Computed values

- monoclinic LiTl4Br3I2 (space group C2/m, No. 12): DD-RSH-CAM+SOC computed direct gap Eg,dir 3.611 eV
- trigonal MgZnSe2 (space group P3m1, No. 156): HSE06 computed direct gap Eg,dir 2.755 eV
- monoclinic CaZn3Te4 (space group Pm, No. 6): HSE06 computed direct gap Eg,dir 1.917 eV
- LiSc2TaO6 (space group R3), +2.25% biaxial strain in the (0001) plane, other dimensions held: r2SCAN+D3(BJ) computed direct gap Eg,dir 4.713 eV
- tetragonal Ca2SeTe (space group P4/mmm, No. 123): r2SCANh computed direct gap Eg,dir 2.716 eV
- monoclinic H2CdO2, ε_biax = +1% in the (001) plane: GW (G0W0@PBEsol) computed direct gap Eg,dir 3.446 eV
- tetragonal MgZnO2 (space group P-4m2, No. 115), ε_biax = -1.5% in the (001) plane: PBEsol computed direct gap Eg,dir 1.638 eV [lab value: MgZnO2 (alloy, P63mc): band gap 4.5 eV (film)]
- rhombohedral K3NbSeTe3 (space group R3m, No. 160): HSE06 computed direct gap Eg,dir 1.725 eV
- trigonal Tl2Ga2S3Te (space group P3m1, No. 156): HSE06+D3(BJ) computed direct gap Eg,dir 0.659 eV, orientationally averaged effective hole mass (harmonic average) 0.220 m_0
- monoclinic TeSe2 (space group C2/m, No. 12), -4.5% equibiaxial strain in (100), other strain components zero: PBE0 computed direct gap Eg,dir 1.947 eV
- FeSi-type RuGe, uniaxial [111] strain of +2%, laterally clamped: HSE12s computed direct gap Eg,dir 0.708 eV, E(ε) − E(0) 6.708 meV per atom, applied uniaxial stress (σ > 0 for tension) 7.738 GPa [lab value: unstrained RuGe (B20 cubic, P213): band gap 0.15 eV (ceramic, electrical resistivity)]
- orthorhombic Cd5SeTe4 (space group Imm2, No. 44): GW (G0W0@r2SCAN) computed direct gap Eg,dir 1.424 eV [lab value: Cd5SeTe4 (alloy, F-43m): band gap 1.43 eV (photoluminescence)]
- CsYHgBr6 (space group P312), at 2 GPa: r²SCAN computed direct gap Eg,dir 2.396 eV
- tetragonal B5N2P2As (space group I-4m2, No. 119), -3% [001] uniaxial strain: r2SCAN50 computed direct gap Eg,dir 3.369 eV
- tetragonal B2CSe (space group I-42d, No. 122), using the B2CS cell parameters: r²SCAN computed direct gap Eg,dir 0.985 eV
- trigonal TiSi2C3 (space group P3m1, No. 156): HSE06 computed direct gap Eg,dir 2.074 eV, orientationally averaged effective hole mass (harmonic average) 0.680 m_0, modulus of rigidity (Hill average) 93.08 GPa, Young's modulus (Voigt–Reuss–Hill average) 243.1 GPa, C11 415.0 GPa, C12 113.7 GPa
- orthorhombic Al2In2PAsSb2 (space group Fmm2, No. 42): HSE06 computed direct gap Eg,dir 0.870 eV
- trigonal AgAlS2 (space group P3m1, No. 156), ε_biax = -0.8% in the (11-20) plane: LDA computed direct gap Eg,dir 1.760 eV [lab value: unstrained AgAlS2 (chalcopyrite, I-42d): band gap 3.13 eV]
- monoclinic Li2AlGaI8 (space group C2, No. 5), -1.5% [001] uniaxial strain: r²SCAN computed direct gap Eg,dir 3.144 eV
- monoclinic SiP (space group C2/m, No. 12), +3% [010] uniaxial strain: LC-ωPBE computed direct gap Eg,dir 5.563 eV [lab value: unstrained SiP (Cmc21): band gap 1.71 eV]
- MgSe (space group R3m): SCAN+rVV10 computed direct gap Eg,dir 3.325 eV [lab value: MgSe (zinc blende, F-43m): band gap 4.05 eV (300 K)]
- trigonal SiSe2 (space group P-3m1, No. 164), using the SiS2 cell parameters: HSE06+D3(BJ) computed direct gap Eg,dir 2.065 eV
- orthorhombic Y2BiSbO8 (space group Cmmm, No. 65): LDA computed direct gap Eg,dir 0.616 eV
- trigonal Ga2BP3 (space group P3m1, No. 156), -2.4% [0001] uniaxial strain: GW (G0W0@HSE06) computed direct gap Eg,dir 1.893 eV
- trigonal Cs2ZrF6 (space group P-3m1, No. 164): revPBE0+SOC computed direct gap Eg,dir 10.03 eV
- tetragonal NaGaGeO4 (space group I-4, No. 82): DD-PBE0 computed direct gap Eg,dir 6.948 eV
- Cd2AsI (space group I-42d), on the lattice of Cd2AsBr: HISS computed direct gap Eg,dir 1.959 eV
- tetragonal MgHg3Te4 (space group I-42m, No. 121): LDA (remark: doubtful: the gap is so narrow that the bands may be crossed or inverted) computed direct gap Eg,dir 0.061 eV
- orthorhombic Tl2ICl (space group Amm2, No. 38), ε_biax = +1% in the (001) plane: RS-DDH computed direct gap Eg,dir 2.668 eV
- hexagonal CsRbLa2O4 (space group P-6m2, No. 187), ε_biax = +1.5% in the (0001) plane: r²SCAN computed direct gap Eg,dir 3.606 eV
- cubic BaO (space group F-43m, No. 216): HSE06 computed direct gap Eg,dir 4.873 eV [lab value: BaO (NaCl type, Fm-3m): smallest direct gap 3.98 eV (single crystal, 2 K, direct gap at X point)]
- Ba4BiTeSBr (space group I-4m2): r2SCAN0 computed direct gap Eg,dir 1.966 eV